## CuF$_6$Y (R-3), neutral oxygen in an interstitial position, supercell size: 32 atoms
DD-PBE0 results
computed energy separation between the highest filled and lowest empty states: 4.215 eV
total magnetic moment per cell: 8 Bohr magnetons
maximum site-projected spin moment: 1.390 Bohr magnetons

## B$_3$GaN$_2$P$_2$ (Cm), silicon atom occupying a gallium lattice site (3-fold site), site fraction 1/4
rVV10 results
DOS within ~0.4 eV of E$_F$: 0.144 states/eV per atom

## S$_2$Se$_2$SiSn$_2$ (Cm)
TASK results
remark: doubtful: the cells may differ in a second way, such as a distortion that only some of them made, so their differences needn't come from the stated change
electron effective mass: 0.58 mₑ

## ZnCdGe2P2As2 (C2)
PBEsol results
ΔH$_f$: -0.1 eV per atom

## MnP$_4$Ru (P2/m)
vdW-DF-cx results
DOS within ~0.4 eV of E$_F$: 0.393 states/eV per atom
near-E$_F$ spin polarization: -55.16 %
maximum site-projected spin moment: 1.032 Bohr magnetons

## Hf5S8Se2 (C2/m)
r²SCAN+rVV10 results
ΔH$_f$: -1.8 eV per atom

## BaSrCl4 (R-3m), (11-20) surface, 5.0 Å film
HSE06 results
computed minimum direct band gap: 6.110 eV

## HfIr$_2$Mn (Fm-3m), (110) face, 6.7 Å thick film
PBEsol results
surface energy: 2.2 J/m^2

## Al$_5$CoCu$_2$Ru$_2$ (P4mm), nickel atom occupying a cobalt lattice site, site fraction 1/4
r2SCAN results
ΔE$_{sub}$: -0.4 eV

## Ge$_2$MnO$_7$Sr$_2$ melilite, neutral vacant oxygen site (site 3 of 3), supercell size: 48 atoms
DD-PBE0 results
computed maximum gap around the Fermi energy: 4.320 eV
computed energy separation between the highest filled and lowest empty states: 4.320 eV
total magnetic moment per cell: 20 Bohr magnetons
maximum site-projected spin moment: 4.297 Bohr magnetons
lab value: undoped Ge2MnO7Sr2 (P-421m): band gap 3.5 eV (powder, diffuse reflectance)

## TiSn4S5Se5, sheet
HSE06 results
electron affinity: 5.5 eV

## AsNb$_{10}$Sn$_3$Ta$_2$ (Pmmm), magnesium atom occupying a tin lattice site (next to 10 Nb and 2 Ta), site fraction 1/6
optB88-vdW results
remark: doubtful: it includes the strain energy of another functional's geometry
ΔE$_{sub}$: 1.3 eV

## C$_3$TaVW (P3m1), (11-20) face, 4.6 Å thick film
rev-vdW-DF2 results
vacuum work function: 4.8 eV

## Ga$_3$U (Pm-3m), cadmium atom occupying a gallium lattice site, site fraction 1/24
PBEsol results
lattice constant a: 4.214 Å
mean dopant–neighbour distance over the 12 closest atoms: 3.011 Å
relative change in volume per atom: 1.121 %

## cubic Y2O3 (Ia-3), As substituting for O, 1 in 24
r²SCAN+D3(BJ)-ATM results
total magnetic moment per cell: 1 Bohr magnetons
maximum site-projected spin moment: 0.308 Bohr magnetons

## Nb$_5$Se$_4$ (I4/m), tungsten atom occupying a niobium lattice site (12-fold site), site fraction 1/15
r2SCAN results
remark: doubtful: the average over energy may be far from the value at the Fermi level itself, and can even change the other way
DOS within ~0.4 eV of E$_F$: 0.534 states/eV per atom

## MgCu2Zn4 (R-3m), (10-11) surface, 10.8 Å film
HISS results
computed bandgap energy: 0.0 eV

## BPt$_2$ (Fddd), (010) face, 10.7 Å thick film
r2SCAN results
DOS within ~0.2 eV of E$_F$: 0.350 states/eV per atom

## Co$_2$Pt (I4/mmm)
r2SCAN results
DOS within ~0.2 eV of E$_F$: 0.799 states/eV per atom
average electron speed at the Fermi level: 4.264 10⁵ m/s
near-E$_F$ spin polarization: -64.06 %
maximum site-projected spin moment: 2.042 Bohr magnetons

## In7GaSe8 (R3m)
rMS-RPBEl results
remark: doubtful: it includes the strain energy of another functional's geometry
ΔH$_f$: -0.5 eV per atom

## NiSe$_4$V$_2$ (C2/m)
PBEsol results
computed bandgap energy: 0.0 eV

## CuFeI4 (C2), Co substituting for Fe, 1 in 6
PBEsol results
total magnetic moment per cell: 1 Bohr magnetons
maximum site-projected spin moment: 3.435 Bohr magnetons

## Ca$_2$H$_6$Ru (Fm-3m), (111) face, 8.2 Å thick film
LDA results
remark: doubtful: it includes the strain energy of another functional's geometry
surface energy: 0.7 J/m^2

## N$_3$NbTaV (P3m1), carbon atom occupying a nitrogen lattice site (next to 3 Nb and 3 Ta), 16.7% C-doped
HSE12s results
DOS within ~0.4 eV of E$_F$: 0.222 states/eV per atom

## sudovikovite (PtSe$_2$), bismuth atom occupying a platinum lattice site, site fraction 1/9
r²SCAN+D3(BJ) results
lattice constant a: 3.739 Å
length of lattice vector c: 5.549 Å
mean dopant–neighbour distance over the 6 closest atoms: 2.777 Å
relative change in volume per atom: 6.546 %

## CGe$_6$Si$_3$ (Cm), tin atom occupying a germanium lattice site (site 3 of 6), site fraction 1/18
MVS results
DOS within ~0.4 eV of E$_F$: 0.046 states/eV per atom

## Ti2VGe2 (P4/mbm), (100) surface, 13.1 Å film
PBEsol results
DOS within ~0.2 eV of E$_F$: 0.726 states/eV per atom
near-E$_F$ spin polarization: -9.94 %
maximum site-projected spin moment: 1.154 Bohr magnetons

## In$_3$SbTe$_2$ (P-3m1), (10-10) face, 3.7 Å thick film
r2SCAN results
remark: doubtful
DOS within ~0.2 eV of E$_F$: 0.521 states/eV per atom

## Mg2Si (P-62m), neutral Si interstitial, 54-atom cell, Mg-rich
MS2 results
remark: doubtful: it includes the strain energy of another functional's geometry
defect formation energy: -0.6 eV

## MgHgS2 (Pna21), (100) surface, 3.5 Å film
HSE06 results
computed minimum direct band gap: 3.091 eV

## Au$_4$BiPd$_5$ (P4/mmm), (110) face, 9.5 Å thick film
WC results
remark: doubtful: it includes the strain energy of another functional's geometry
surface energy: 1.1 J/m^2

## 3R-CaGe$_2$ (R-3m), (11-20) face, 5.9 Å thick film
PBEsol results
DOS within ~0.2 eV of E$_F$: 0.818 states/eV per atom